Mg2HgSSe2 (Cmc2_1)
functional: r²SCAN
polycrystalline shear modulus in the Voigt-Reuss-Hill approximation: 16.83 GPa
Young's modulus (Voigt–Reuss–Hill average): 45.63 GPa
Poisson's ratio ν_H in the Hill approximation: 0.356
v_L (polycrystal): 4.013 km/s
polycrystalline transverse sound velocity: 1.899 km/s

Co4PtFe (Pmm2)
functional: EAM (force field)
polycrystalline shear modulus in the Voigt-Reuss-Hill approximation: 50.20 GPa
Young's modulus (Voigt–Reuss–Hill average): 137.7 GPa
Poisson's ratio ν_H in the Hill approximation: 0.371
v_L (polycrystal): 4.607 km/s
polycrystalline transverse sound velocity: 2.086 km/s
Θ_D (elastic): 308.7 K

Mg2MoO4 (C2/c)
functional: PET-OMat-S+D3(BJ) (machine-learned potential)
polycrystalline shear modulus in the Voigt-Reuss-Hill approximation: 15.54 GPa
Young's modulus (Voigt–Reuss–Hill average): 41.72 GPa
Poisson's ratio ν_H in the Hill approximation: 0.342
v_L (polycrystal): 4.615 km/s
polycrystalline transverse sound velocity: 2.261 km/s
Θ_D (elastic): 298.3 K

Sc2RuPt (Fm-3m)
functional: PET-MAD-S 1.6 (machine-learned potential)
polycrystalline shear modulus in the Voigt-Reuss-Hill approximation: 55.51 GPa
Young's modulus (Voigt–Reuss–Hill average): 147.1 GPa
elastic stiffness constant C11: 198.3 GPa
elastic stiffness constant C12: 111.3 GPa
elastic stiffness constant C44: 65.34 GPa
Poisson's ratio ν_H in the Hill approximation: 0.325

SrLi2Ag (Cmcm)
functional: HSE
polycrystalline shear modulus in the Voigt-Reuss-Hill approximation: 7.66 GPa
Young's modulus (Voigt–Reuss–Hill average): 20.19 GPa
Poisson's ratio ν_H in the Hill approximation: 0.318
v_L (polycrystal): 2.978 km/s
polycrystalline transverse sound velocity: 1.537 km/s
Θ_D (elastic): 171.2 K

Sn7S5Se2 (C2/m)
functional: MACE-MPA-0 (machine-learned potential)
polycrystalline shear modulus in the Voigt-Reuss-Hill approximation: 19.76 GPa
Young's modulus (Voigt–Reuss–Hill average): 52.80 GPa
Poisson's ratio ν_H in the Hill approximation: 0.336
v_L (polycrystal): 3.897 km/s
polycrystalline transverse sound velocity: 1.938 km/s
Θ_D (elastic): 218.8 K

ScCuNiGe2 (I-4m2)
functional: MACE-MPA-0 (machine-learned potential)
polycrystalline shear modulus in the Voigt-Reuss-Hill approximation: 46.34 GPa
Young's modulus (Voigt–Reuss–Hill average): 123.0 GPa
elastic stiffness constant C11: 154.9 GPa
elastic stiffness constant C12: 87.51 GPa
elastic stiffness constant C13: 97.93 GPa
elastic stiffness constant C33: 210.5 GPa

NiSn8 (P-62m)
functional: PET-OMat-S (machine-learned potential)
polycrystalline shear modulus in the Voigt-Reuss-Hill approximation: 3.84 GPa
Young's modulus (Voigt–Reuss–Hill average): 11.19 GPa
elastic stiffness constant C11: 42.17 GPa
elastic stiffness constant C12: 41.04 GPa
elastic stiffness constant C13: 38.73 GPa
elastic stiffness constant C33: 54.91 GPa

In2GaPSb2 (I-4m2)
functional: GGA-PBEsol
polycrystalline shear modulus in the Voigt-Reuss-Hill approximation: 26.74 GPa
Young's modulus (Voigt–Reuss–Hill average): 68.50 GPa
elastic stiffness constant C11: 92.52 GPa
elastic stiffness constant C12: 23.56 GPa
elastic stiffness constant C13: 39.76 GPa
elastic stiffness constant C33: 77.39 GPa

Cs2PdHg2Cl8 (C2/m)
functional: rVV10
polycrystalline shear modulus in the Voigt-Reuss-Hill approximation: 7.68 GPa
Young's modulus (Voigt–Reuss–Hill average): 20.07 GPa
Poisson's ratio ν_H in the Hill approximation: 0.306
v_L (polycrystal): 2.438 km/s
polycrystalline transverse sound velocity: 1.288 km/s

BaPdBiO6 (P312)
functional: SevenNet-0 (machine-learned potential)
polycrystalline shear modulus in the Voigt-Reuss-Hill approximation: 28.85 GPa
Young's modulus (Voigt–Reuss–Hill average): 77.02 GPa
elastic stiffness constant C11: 138.2 GPa
elastic stiffness constant C12: 79.10 GPa
elastic stiffness constant C13: 49.84 GPa
elastic stiffness constant C33: 92.48 GPa

Zr3Cu4SiGe (P-6)
functional: PET-OMAD-S (machine-learned potential)
polycrystalline shear modulus in the Voigt-Reuss-Hill approximation: 70.74 GPa
Young's modulus (Voigt–Reuss–Hill average): 180.7 GPa
elastic stiffness constant C11: 211.3 GPa
elastic stiffness constant C12: 74.07 GPa
elastic stiffness constant C13: 113.2 GPa
elastic stiffness constant C33: 196.8 GPa

ordered CdS0.2Se0.2Te0.6 (R3m)
functional: PET-MAD-S 1.6 (machine-learned potential)
polycrystalline shear modulus in the Voigt-Reuss-Hill approximation: 13.59 GPa
Young's modulus (Voigt–Reuss–Hill average): 36.82 GPa
elastic stiffness constant C11: 63.60 GPa
elastic stiffness constant C12: 31.40 GPa
elastic stiffness constant C13: 29.92 GPa
elastic stiffness constant C33: 71.51 GPa

CoCuAl2 (Imm2)
functional: MACE-MPA-0 (machine-learned potential)
polycrystalline shear modulus in the Voigt-Reuss-Hill approximation: 65.83 GPa
Young's modulus (Voigt–Reuss–Hill average): 168.6 GPa
Poisson's ratio ν_H in the Hill approximation: 0.280
v_L (polycrystal): 6.126 km/s
polycrystalline transverse sound velocity: 3.385 km/s
Θ_D (elastic): 480.7 K

TiO2 (Fd-3m)
functional: MACE-MPA-0 (machine-learned potential)
polycrystalline shear modulus in the Voigt-Reuss-Hill approximation: 12.35 GPa
Young's modulus (Voigt–Reuss–Hill average): 35.24 GPa
Poisson's ratio ν_H in the Hill approximation: 0.427
v_L (polycrystal): 7.382 km/s
polycrystalline transverse sound velocity: 2.636 km/s
Θ_D (elastic): 305.4 K
experiment: TiO2 (P42/mnm): shear modulus 111.6 GPa (Hill average of measured elastic constants), Poisson's ratio 0.28 (296 K, purity 99.6%, sample density 4.01 g/cm3), longitudinal speed of sound 9.26 km/s (Voigt-Reuss-Hill average of measured elastic constants); TiO2 (phase not stated): Debye temperature 760 K (limit as T approaches 0 K); TiO2 (rutile, P42/mnm): Young's modulus 290 GPa, transverse speed of sound 5.04 km/s (isotropic polycrystalline average)

MnIrNiAl (Pmmm)
functional: PET-OMat-S (machine-learned potential)
remark: doubtful: it relaxed to a cell whose proportions differ from the given one's by over 8%
polycrystalline shear modulus in the Voigt-Reuss-Hill approximation: 60.71 GPa
Young's modulus (Voigt–Reuss–Hill average): 164.5 GPa
Poisson's ratio ν_H in the Hill approximation: 0.355
v_L (polycrystal): 5.074 km/s
polycrystalline transverse sound velocity: 2.407 km/s
Θ_D (elastic): 341.2 K